As measured, HgS (F-43m) has a highest zone-centre phonon of 177 cm⁻¹ (film, optical spectra). At the DFT-PBEsol level, β-mercury sulfide (+3.6% shear deformation between [110] and [001]) (remark: without LO-TO splitting) shows a highest-frequency Γ mode without LO–TO splitting of 173 1/cm.
According to DFT-PBEsol, Ge3C (space group P-3m1) (on the lattice of Si3C) (remark: without LO-TO splitting) has a highest-frequency Γ mode without LO–TO splitting of 723 1/cm.
According to GFN1-xTB (tight binding), InB3N3P (space group No. 160) (remark: without LO-TO splitting) has a highest-frequency Γ mode without LO–TO splitting of 1108 1/cm.
As measured, unstrained ZnWO4 (P2/c) has a highest zone-centre phonon of 906 cm⁻¹ (Raman spectroscopy). According to DFT-r2SCAN, sanmartinite (zinc tungstate) (ε = +2% along [010], all other strain components zero) (remark: without LO-TO splitting) has a highest-frequency Γ mode without LO–TO splitting of 891 1/cm.